{"formula": "magnesium silicon phosphide", "sg": "P3m1, no. 156", "experimental value": "MgSiP2 (I-42d): volume 20.65 Å³/atom (diffraction)", "xc": "PET-OMat-S (machine-learned potential)", "average volume per atom [Å³ per atom]": 21.6}
{"formula": "Sn2GeSi", "sg": "R3m, no. 160", "case": "ε_[0001] = -2%, uniaxial", "xc": "DFT (PBEsol)", "average volume per atom [Å³ per atom]": 28.8}
{"formula": "CuInW2O8", "sg": "C2/c, no. 15", "experimental value": "volume 11.68 Å³/atom (diffraction)", "xc": "DFT (PBEsol)", "average volume per atom [Å³ per atom]": 11.5}
{"formula": "TiNb2MoN4", "sg": "P2/m", "xc": "WC", "density of states within about 0.2 eV of the Fermi energy [states/eV per atom]": 0.281}
{"formula": "ZrWC2", "sg": "P-6m2, no. 187", "xc": "PET-OMat-S (machine-learned potential)", "enthalpy of formation [eV/atom]": -0.44}
{"formula": "α-cesium lead iodide", "xc": "r2SCAN meta-GGA", "theoretical E_gap [eV]": 1.73}
{"formula": "SnSi5Ge6", "sg": "P3m1, no. 156", "case": "(0001) biaxial strain, ε = +3%", "xc": "DFT (PBEsol)", "E(ε) − E(0) [meV atom⁻¹]": 20.11, "mean in-plane normal stress in the tension-positive convention [GPa]": 4.722}
{"formula": "W4S3Se5", "sg": "Cm, no. 8", "case": "(100) biaxial strain, ε = -1.5%", "xc": "GFN1-xTB (tight binding)", "E(ε) − E(0) [meV atom⁻¹]": 5.608, "mean in-plane normal stress in the tension-positive convention [GPa]": -3.417}
{"formula": "NaCl-type beryllium sulfide", "xc": "GW (G₀W₀@PBE)", "theoretical Eg (direct) [eV]": 5.199}
{"formula": "PtNi", "sg": "R-3m, no. 166", "xc": "DFT (PBEsol)", "average volume per atom [Å³ per atom]": 13.0}
{"formula": "ZnSiN2", "sg": "P21/c", "case": "-1% biaxial strain in the (001) plane", "xc": "DFT (PBE)", "theoretical Eg (direct) [eV]": 3.220}
{"formula": "RbNiCrF6", "sg": "Imma, no. 74", "xc": "PBE+U", "magnetic moment [μ_B/atom]": 0.00}
{"formula": "thallium metaphosphate", "sg": "P-421c, no. 114", "case": "ε_[001] = -1%, uniaxial", "xc": "DFT (PBEsol)", "electron band mass [m_e]": 0.57}
{"formula": "3C-silicon carbide", "sg": "F-43m, no. 216", "case": "(110) biaxial strain, ε = +1.5%", "experimental value": "unstrained SiC (F-43m): volume 10.35 Å³/atom (diffraction)", "xc": "PBE+D4", "average volume per atom [Å³ per atom]": 10.5}
{"formula": "InBPSb", "sg": "R3m, no. 160", "xc": "DFT (PBEsol)", "remark": "without LO-TO splitting", "maximum zone-center phonon frequency (no LO-TO splitting) [cm⁻¹]": 681}
{"formula": "tetragonal tungsten trioxide", "sg": "P4/nmm, no. 129", "case": "(001) biaxial strain, ε = +0.8%", "xc": "DFT-LDA", "εzz (z normal to the (001) plane) [%]": -0.561}